* pyrite-type PdAs₂, S_As, with 12.5% sulfur: GGA-PBE lattice constant a 6.064 Å, mean distance from the doped site to its 4 nearest neighbours 2.499 Å, change in volume per atom -0.559 %
* ScBa₂CAs [P6̄m2]: GGA-PBE lattice constant a 4.162 Å, lattice constant c 10.14 Å, density 4.438 g/cm³, mean distance to the nearest neighbour 2.819 Å, shortest distance between two atoms 2.403 Å
* α-PbO [P4/nmm], Al_Pb, site fraction 1/16: rev-vdW-DF2 lattice constant a 4.006 Å, lattice constant c 4.982 Å, mean distance from the doped site to its 4 nearest neighbours 1.843 Å, change in volume per atom -2.427 %
* WSSe [P3̄m1], P_Se, site fraction 1/8: r²SCAN+D3(BJ) lattice constant a 3.239 Å, lattice constant c 12.54 Å, mean distance from the doped site to its 3 nearest neighbours 2.415 Å, change in volume per atom -1.292 %
* cubic NbC, Cl_C, with 25% chlorine: r²SCAN lattice constant a 4.643 Å, mean distance from the doped site to its 6 nearest neighbours 2.378 Å, change in volume per atom 11.23 %
* PtTiSi₂ [Pmn2₁], Ge_Si (site 1 of 2), with 25% germanium: GGA-PBE lattice constant a 3.595 Å, lattice constant b 5.555 Å, lattice constant c 6.352 Å, mean distance from the doped site to its 8 nearest neighbours 2.639 Å, change in volume per atom 2.104 %
* TiSn2S3Se3 [P3m1], Bi substituting for Sn (site 2 of 2), 1 in 8: PBE+D3(BJ) lattice constant a 3.679 Å, lattice constant c 17.62 Å, mean distance from the doped site to its 6 nearest neighbours 2.751 Å, change in volume per atom 0.904 %
* D019 Ti3Ga [P63/mmc], Pb substituting for Ga, 1 in 6: r²SCAN lattice constant a 5.729 Å, lattice constant c 4.656 Å, mean distance from the doped site to its 12 nearest neighbours 2.913 Å, change in volume per atom 2.377 %
* CrTiTe₄ [C2/m]: rev-vdW-DF2 lattice constant a 14.31 Å, lattice constant b 3.782 Å, lattice constant c 6.401 Å, density 6.501 g/cm³, mean distance to the nearest neighbour 2.715 Å, β of the conventional cell 115.9 °
* cubic BiLi₃ [Fm3̄m], S_Bi, site fraction 1/8: r²SCAN lattice constant a 6.651 Å, mean distance from the doped site to its 8 nearest neighbours 2.722 Å, change in volume per atom -2.221 %
* AlGaBAs₃ [P3m1]: r²SCAN lattice constant a 3.807 Å, lattice constant c 9.465 Å
* Mg5ZnO6 [C2/m], P substituting for O (next to 4 Mg and 2 Zn), 1 in 12: r²SCAN lattice constant a 16.19 Å, lattice constant b 3.026 Å, lattice constant c 5.299 Å, mean distance from the doped site to its 6 nearest neighbours 2.329 Å, change in volume per atom 8.608 %
* Ni₃Pt₃Fe₂ [Pmm2], Pd_Pt (site 2 of 2), with 8.33% palladium: GGA-PBEsol lattice constant a 3.640 Å, lattice constant b 5.296 Å, lattice constant c 5.235 Å, mean distance from the doped site to its 12 nearest neighbours 2.637 Å, change in volume per atom -0.162 %
* Ti₂HfN₃ [I4/mmm]: GGA-PBE lattice constant a 3.089 Å, lattice constant c 13.14 Å, density 8.374 g/cm³, mean distance to the nearest neighbour 2.107 Å, shortest distance between two atoms 2.069 Å
* Ga₂MgP₂ [P6₃/mmc], Y_Mg, with 25% yttrium: GGA-PBE lattice constant a 3.789 Å, lattice constant c 16.18 Å, mean distance from the doped site to its 6 nearest neighbours 2.851 Å, change in volume per atom 2.163 %
* α-AlF₃, Ga_Al, site fraction 1/8: GGA-PBEsol lattice constant a 4.955 Å, lattice constant c 12.58 Å, mean distance from the doped site to its 6 nearest neighbours 1.884 Å, change in volume per atom 0.899 %
* ordered In₀.₃₇₅Ga₀.₅Al₀.₁₂₅Se [P3m1], Hg_Ga (site 1 of 4), with 25% mercury: PBE+D3(BJ) lattice constant a 3.885 Å, lattice constant c 32.33 Å, mean distance from the doped site to its 4 nearest neighbours 2.684 Å, change in volume per atom 0.820 %
* ordered Hf₀.₇₅Zr₀.₂₅N [Imm2], Bi_Hf (site 2 of 2), with 6.67% bismuth: LDA lattice constant a 3.132 Å, lattice constant b 10.81 Å, lattice constant c 5.423 Å, mean distance from the doped site to its 6 nearest neighbours 2.431 Å, change in volume per atom 2.024 %
* AlIn₅N₆ [P3m1], Sn_In (site 4 of 5), with 6.67% tin: GGA-PBEsol lattice constant a 3.460 Å, lattice constant c 16.95 Å, mean distance from the doped site to its 4 nearest neighbours 2.078 Å, change in volume per atom 0.393 %
* ordered PtS₀.₅SeTe₀.₅ [Cm]: GGA-PBEsol lattice constant a 11.86 Å, lattice constant b 3.781 Å, lattice constant c 6.540 Å
* MgCd4ZnS6 [P3m1]: GGA-PBEsol lattice constant a 4.045 Å, lattice constant c 19.88 Å
* CuTe₂Br [P2₁/c]: GGA-PBE lattice constant a 8.414 Å, lattice constant b 5.239 Å, lattice constant c 12.75 Å, density 5.181 g/cm³, mean distance to the nearest neighbour 2.525 Å, β of the conventional cell 114.6 °; vs measured: a = 8.345, b = 4.928, c = 15.733 Å (single crystal, 293 K, single-crystal X-ray diffraction, on the paper's own axes)
* NbGaC₂ [P6₃mc]: GGA-PBEsol lattice constant a 3.454 Å, lattice constant c 10.28 Å
* L10 PdNi: GGA-PBEsol lattice constant a 2.663 Å, lattice constant c 3.557 Å, density 10.87 g/cm³, mean distance to the nearest neighbour 2.590 Å, shortest distance between two atoms 2.590 Å